First-principles data

compound, symmetry, system, theory, volume per atom [Å³ per atom], experimental value
rhombohedral Hf2TaV3N6, R32, -, PBEsol, 9.7, -
RuC4O4, Ibam, -, rVV10, 15.5, "RuC4O4 (P21/c): volume = 15.82 Å³/atom (293 K, diffraction)"
SbAsN6, R3, +1.5% uniaxial strain along [11-20], PBEsol, 11.8, -
CaPtNiGa2, I-4m2, -, AM05, 17.2, -
wolframite-type ScTaO4, -, -3% uniaxial strain parallel to [010], PET-OMat-S (machine-learned potential), 11.8, -
CsIF6, R-3, +2% biaxial strain in the (10-10) plane, LDA, 16.8, -
rhombohedral Sb2Te3, -, -, LDA, 31.5, volume = 31.24 Å³/atom (diffraction)
orthorhombic CaCdSi, Cmcm, -, PBEsol, 22.5, -